{"compound": "tetragonal PdV₈", "space_group": "I4/mmm, no. 139", "method": "BLYP", "density of states within about 0.2 eV of the Fermi energy [states/eV per atom]": 1.039}
{"compound": "RuPt2CuAl2", "space_group": "P-4m2", "method": "r2SCAN+SOC", "density of states within about 0.2 eV of the Fermi energy [states/eV per atom]": 0.618}
{"compound": "Ti4GeC2S", "space_group": "P-6m2", "method": "DFT (LDA)", "density of states within about 0.2 eV of the Fermi energy [states/eV per atom]": 0.363}
{"compound": "B1 ZrC", "system": "under biaxial strain of -1.5% in the (110) plane", "method": "MS2", "density of states within about 0.2 eV of the Fermi energy [states/eV per atom]": 0.140, "strain energy per atom [meV per atom]": 10.12, "mean in-plane stress (negative in compression) [GPa]": -8.163}
{"compound": "In2N", "space_group": "R-3m", "method": "DFT-HSE06", "density of states within about 0.2 eV of the Fermi energy [states/eV per atom]": 0.225}
{"compound": "tetragonal Ru₂Mg₂P", "space_group": "P4/mbm, no. 127", "method": "DFT-HSE06", "density of states within about 0.2 eV of the Fermi energy [states/eV per atom]": 0.227}
{"compound": "hexagonal GaPtZr", "space_group": "P6₃/mmc, no. 194", "method": "rev-vdW-DF2", "density of states within about 0.2 eV of the Fermi energy [states/eV per atom]": 0.541}
{"compound": "trigonal ordered Si₀.₅Sn₀.₅", "space_group": "P3m1, no. 156", "system": "under biaxial strain of +1.2% in the (101̄0) plane", "method": "HISS", "density of states within about 0.2 eV of the Fermi energy [states/eV per atom]": 0.087}
{"compound": "Hf2InC MAX phase", "space_group": "P63/mmc", "system": "at 8 GPa", "method": "DFT-HSE06", "density of states within about 0.2 eV of the Fermi energy [states/eV per atom]": 0.197}
{"compound": "fcc Ir", "space_group": "Fm3̄m, no. 225", "system": "under biaxial strain of -0.8% in the (111) plane", "method": "DFT (LDA)", "density of states within about 0.2 eV of the Fermi energy [states/eV per atom]": 0.917, "mean Fermi speed [10⁵ m/s]": 7.878, "Drude ħω_p (rms average over x, y and z) [eV]": 10.76, "basal-plane Drude plasma energy ħω_p [eV]": 10.75, "c-axis Drude plasma frequency [eV]": 10.79, "mean ρ0 × λ over crystal directions [10⁻¹⁶ Ω m²]": 3.677, "experimental value": "Ir (Fm-3m): product of resistivity and mean free path 3.8 10⁻¹⁶ Ω m² (film, 295 K, by Fuchs' model, Fuchs-Sondheimer fit of resistivity against thickness)"}
{"compound": "B11 CuTi", "system": "+3% shear deformation between [100] and [001]", "method": "SCAN", "density of states within about 0.2 eV of the Fermi energy [states/eV per atom]": 0.574, "mean Fermi speed [10⁵ m/s]": 3.847}
{"compound": "cubic IrPtTiMg", "space_group": "F4̄3m, no. 216", "method": "WC", "density of states within about 0.2 eV of the Fermi energy [states/eV per atom]": 0.687, "mean Fermi speed [10⁵ m/s]": 4.150}
{"compound": "orthorhombic PtFe₃B₂", "space_group": "Fmm2, no. 42", "method": "vdW-DF", "density of states within about 0.2 eV of the Fermi energy [states/eV per atom]": 0.535, "spin polarisation of the electronic states near the Fermi level [%]": -23.76, "maximum local spin moment [Bohr magnetons]": 2.258}
{"compound": "orthorhombic NbLu₃N₄", "space_group": "Cmmm, no. 65", "method": "optB86b-vdW", "density of states within about 0.2 eV of the Fermi energy [states/eV per atom]": 0.255}
{"compound": "tetragonal W₃Si₄", "space_group": "I4/mmm, no. 139", "system": "+1.12% shear deformation between [110] and [001]", "method": "DFT-HSE06", "density of states within about 0.2 eV of the Fermi energy [states/eV per atom]": 0.160, "strain energy per atom [meV per atom]": 1.264, "shear stress [GPa]": 2.643}
{"compound": "orthorhombic Ru₂MoTi", "space_group": "Cmcm, no. 63", "system": "in the TiTaRu₂ lattice", "method": "DFT-PBEsol", "density of states within about 0.2 eV of the Fermi energy [states/eV per atom]": 1.001}
{"compound": "CoNiCuSn2", "space_group": "P3m1", "method": "DFT-HSE06", "density of states within about 0.2 eV of the Fermi energy [states/eV per atom]": 0.379, "Voigt–Reuss–Hill shear modulus [GPa]": 60.40, "polycrystalline Young's modulus (Hill) [GPa]": 157.7, "C11 [GPa]": 227.1, "C12 [GPa]": 114.4, "C13 [GPa]": 73.65}
{"compound": "NiIn2", "space_group": "Fm-3m", "system": "on the lattice of PdIn2", "method": "LDA (VWN)", "density of states within about 0.2 eV of the Fermi energy [states/eV per atom]": 0.506, "mean Fermi speed [10⁵ m/s]": 8.660, "maximum local spin moment [Bohr magnetons]": 0.000}
{"compound": "orthorhombic Ta₂HfC₃", "space_group": "Immm, no. 71", "method": "TM", "density of states within about 0.2 eV of the Fermi energy [states/eV per atom]": 0.273}
{"compound": "CoPdZn2N", "space_group": "P4/mmm", "method": "DFT-r2SCAN", "density of states within about 0.2 eV of the Fermi energy [states/eV per atom]": 0.509}
{"compound": "orthorhombic AuLa", "space_group": "Cmcm, no. 63", "method": "DFT-PBEsol", "density of states within about 0.2 eV of the Fermi energy [states/eV per atom]": 0.735, "mean Fermi speed [10⁵ m/s]": 4.341, "Drude ħω_p (rms average over x, y and z) [eV]": 4.014, "mean ρ0 × λ over crystal directions [10⁻¹⁶ Ω m²]": 16.58}
{"compound": "Ti3HfAl2C2", "space_group": "P3m1", "method": "vdW-DF-cx", "density of states within about 0.2 eV of the Fermi energy [states/eV per atom]": 0.339}
{"compound": "Pd2Au3In3", "space_group": "P-62m", "method": "DFT-r2SCAN", "density of states within about 0.2 eV of the Fermi energy [states/eV per atom]": 0.224}
{"compound": "Ca2TaO4", "space_group": "I4/mmm", "system": "at 2 GPa", "method": "r2SCAN+rVV10", "density of states within about 0.2 eV of the Fermi energy [states/eV per atom]": 0.341}